DFT results

Within GGA-PBEsol, MgZnO2 in P-4m2 is found to have an average volume per atom of 11.8 Å³ per atom.
Bi<sub>2</sub>LaLiO<sub>7</sub> in No. 119 was studied in PW91, where its average volume per atom equals 16.1 Å³ per atom.
Within DFT-LDA, AsHf<sub>2</sub>PRu<sub>2</sub> in No. 174 (+1% (0001) biaxial strain) is found to have an average volume per atom of 15.1 Å³ per atom.
Within r²SCAN, delafossite AgTaN2 in R-3m (+2% biaxial strain in the (0001) plane) is found to have an average volume per atom of 13.9 Å³ per atom.
Within SevenNet-0 (machine-learned potential), BaSrZr2O6 in P4/mmm is found to have an average volume per atom of 15.1 Å³ per atom.
Within MACE-MPA-0 (machine-learned potential), CuPt-ordered InGaSb2 in R3m (at 4 GPa) is found to have an average volume per atom of 30.5 Å³ per atom.
In experiments on GeTe (Fm-3m), the volume is 27.16 Å³/atom (diffraction). Within rev-vdW-DF2, cubic GeTe in Fm-3m is found to have an average volume per atom of 28.0 Å³ per atom.
Within PET-OMat-S (machine-learned potential), Sr2GaBiO6 in Fm-3m is found to have an average volume per atom of 13.7 Å³ per atom.
Within GGA-PBE, O<sub>8</sub>Ti<sub>3</sub>Zr in No. 21 (+0.8% (010) biaxial strain) is found to have an average volume per atom of 12.4 Å³ per atom.
When O2Zr (P21/c) is measured, the volume is 11.88 Å³/atom (diffraction). Within MACE-MPA-0 (machine-learned potential), O<sub>2</sub>Zr in No. 60 is found to have an average volume per atom of 13.0 Å³ per atom.
MoSSe in P-6m2 (P-6m2 order with 5% unlike pairs) was studied in PBE+D3(BJ), where its average volume per atom equals 18.5 Å³ per atom.
Within GGA-PBE, CoGe<sub>4</sub>NiPd<sub>2</sub> in No. 6 (-1.5% (001) biaxial strain) is found to have an average volume per atom of 14.7 Å³ per atom.
CdHgS<sub>2</sub> in No. 156 (uniaxial [11-20] strain of -2%) was studied in PET-OMat-S (machine-learned potential), where its average volume per atom equals 26.4 Å³ per atom.
Measurements on LaMg2 (Fd-3m) find a volume of 28.49 Å³/atom (295 K, diffraction). C15 LaMg<sub>2</sub> in No. 227 was studied in PET-MAD-S 1.6 (machine-learned potential), where its average volume per atom equals 28.0 Å³ per atom.
GeSeSnTe in No. 99 was studied in GGA-PBE, where its average volume per atom equals 28.6 Å³ per atom.
Within PET-OMat-S (machine-learned potential), O<sub>8</sub>SnTi<sub>3</sub> in No. 12 (-1.2% (001) biaxial strain) is found to have an average volume per atom of 11.1 Å³ per atom.